{"compound": "KBiTe2", "space_group": "R-3m", "method": "MACE-MPA-0 (machine-learned potential)", "remark": "without LO-TO splitting", "highest Γ-point phonon frequency [cm⁻¹]": 136}
{"compound": "In5AlP6", "space_group": "Cm", "system": "[001] axis strained by +3%, remaining dimensions unchanged", "method": "r2SCAN+D3(BJ)", "reciprocal of the direction-averaged inverse hole effective mass [m_0]": 0.198}
{"compound": "Cs2RbTaO8", "space_group": "I-42m", "system": "(001)-plane biaxial strain: +3%, cell clamped out of plane", "method": "LDA", "mean in-plane stress σ∥ (positive = tensile) [GPa]": 2.633}
{"compound": "Tl2SnF6", "space_group": "P-3m1", "method": "rSCAN", "V/N [Å³/atom]": 17}
{"compound": "Ca2ZrTiO6", "space_group": "Fm-3m", "method": "GGA-PBEsol", "remark": "without LO-TO splitting", "highest Γ-point phonon frequency [cm⁻¹]": 886}
{"compound": "MgHg2SeTe2", "space_group": "P3m1", "system": "+2.25% [0001]/[11-20] shear strain", "method": "GGA-PBE", "ΔE vs. the undeformed cell [meV atom⁻¹]": 0.607, "shear component of the stress tensor [GPa]": 0.256}
{"compound": "PbSnSTe", "space_group": "R3m", "system": "at 1 GPa", "method": "GGA-PBEsol", "remark": "doubtful: the gap is so narrow that the bands may be crossed or inverted", "calculated minimum direct band gap [eV]": 0.100}
{"compound": "spinel CdAl2O4", "space_group": "Fd-3m", "system": "+1.6% uniaxial strain along [001]", "method": "GGA-PBEsol", "ΔE vs. the undeformed cell [meV atom⁻¹]": 0.897, "uniaxial normal stress (compression negative) [GPa]": 1.832}
{"compound": "ZrTaNbVC4", "space_group": "R3m", "system": "+1% (0001) biaxial strain", "method": "PET-OMat-S (machine-learned potential)", "V/N [Å³/atom]": 11}
{"compound": "silica", "space_group": "P1", "system": "+2% (001) biaxial strain", "expt.": "unstrained SiO2 (α-tridymite, triclinic (pseudo-orthorhombic), P1): density 2.281 g/cm³", "method": "GGA-PBEsol", "a [Å]": 5.037, "b-axis lattice constant [Å]": 7.252, "lattice constant c [Å]": 7.009, "mass per unit volume [g cm⁻³]": 1.890, "mean nearest-neighbour (NN) spacing [Å]": 1.625, "shortest O–neighbor distance in the first coordination shell [Å]": 1.612}
{"compound": "CaRh2P2", "space_group": "I4/mmm", "method": "GGA-PBE", "c-axis resistivity scaling figure of merit (ρ0λ) [10⁻¹⁶ Ω m²]": 13.99}
{"compound": "Zr2PtNiSi4", "space_group": "Pm", "method": "SevenNet-l3i5 (machine-learned potential)", "formation energy per atom [eV/atom]": -0.6}
{"compound": "NaCl-type lanthanum antimonide", "system": "(001)-plane biaxial strain: +1.5%, cell clamped out of plane", "expt.": "unstrained LaSb (NaCl type, Fm-3m): band gap 0 eV (a metal, no gap)", "method": "GGA-PBEsol", "calculated bandgap [eV]": 0.0}
{"compound": "Zr5C2N3", "space_group": "C2/m", "method": "GGA-PBEsol", "electronic density of states near the Fermi level (within about 0.2 eV) [states/eV per atom]": 0.272}
{"compound": "VTaO4", "space_group": "I-4m2", "system": "-3% biaxial strain in the (110) plane, other dimensions held", "method": "LAK", "net magnetization [μB/atom]": 0.3}
{"compound": "ZrSnSe4", "system": "two-dimensional structure, uniaxial Δa/a0 = +0.5%, with a the shortest lattice vector", "method": "PET-OMAD-S (machine-learned potential)", "ΔE vs. the undeformed cell [meV atom⁻¹]": 0.177, "in-plane uniaxial stress (+ tensile, − compressive) [N/m]": 0.269}
{"compound": "CdAu2Sn", "space_group": "F-43m", "method": "GGA-PBE", "V/N [Å³/atom]": 21}
{"compound": "CdZn2SeTe2", "space_group": "Cm", "system": "+1.2% (010) biaxial strain", "method": "vdW-DF2", "reciprocal of the direction-averaged inverse hole effective mass [m_0]": 0.131}
{"compound": "cubic perovskite potassium zinc fluoride", "system": "uniaxial strain ∥ [001]: -1.6%", "method": "GGA-PBE", "calculated minimum direct band gap [eV]": 5.270}
{"compound": "tausonite (strontium titanate)", "expt.": "smallest direct gap 3.85 eV (spectroscopic ellipsometry at room temperature)", "method": "GGA-PBEsol", "calculated minimum direct band gap [eV]": 2.169}
{"compound": "Co5Ag6Al", "space_group": "P3m1", "method": "GGA-PBE", "formation energy per atom [eV/atom]": 0.2}
{"compound": "Co4HfZrSi4", "space_group": "P4/mmm", "system": "uniaxial strain ∥ [110]: +1.2%", "method": "GGA-PBEsol", "electronic density of states near the Fermi level (within about 0.2 eV) [states/eV per atom]": 0.547, "ΔE vs. the undeformed cell [meV atom⁻¹]": 1.816, "uniaxial normal stress (compression negative) [GPa]": 3.542}
{"compound": "LaPtNiSi2", "space_group": "I4mm", "method": "LDA", "formation energy per atom [eV/atom]": -0.9}
{"compound": "WMo", "space_group": "Cmmm", "method": "GGA-PBE", "a [Å]": 3.167, "b-axis lattice constant [Å]": 4.487, "lattice constant c [Å]": 4.488, "mass per unit volume [g cm⁻³]": 14.57, "mean nearest-neighbour (NN) spacing [Å]": 2.746}
{"compound": "GaAlN2", "space_group": "F-43m", "method": "MACE-MPA-0 (machine-learned potential)", "relative energy vs. R3m ordering [meV atom⁻¹]": 0.059}
{"compound": "Ba5Si3", "space_group": "I4/mcm", "expt.": "Ba5Si3 (P4/ncc): volume 36.77 Å³/atom (diffraction)", "method": "GGA-PBE", "V/N [Å³/atom]": 38}
{"compound": "1T-hafnium disulfide", "space_group": "P-3m1", "system": "-1.5% (0001) biaxial strain", "expt.": "unstrained HfS2 (1T layered, P-3m1): band gap 2.0 eV", "method": "GW (G0W0@PBE)", "calculated bandgap [eV]": 1.7}
{"compound": "NbGa3", "space_group": "I4/mmm", "system": "at 5 gigapascals", "method": "MACE-MPA-0 (machine-learned potential)", "remark": "without LO-TO splitting", "highest Γ-point phonon frequency [cm⁻¹]": 258}
{"compound": "W3MoSe8", "space_group": "P-6m2", "method": "PBE+D3(BJ)", "CBM effective mass [m_0]": 0.49}
{"compound": "BaSrCr2O6", "space_group": "Fm-3m", "system": "+3% (001) biaxial strain", "method": "vdW-DF2", "calculated bandgap [eV]": 0.0}
{"compound": "sodium thioantimonite", "space_group": "R3c", "method": "GGA-PBEsol", "calculated bandgap [eV]": 2.4}
{"compound": "ScNbS4", "space_group": "P2/m", "system": "+1.5% biaxial strain in the (100) plane", "method": "PBE+D3(BJ)", "calculated bandgap [eV]": 0.0}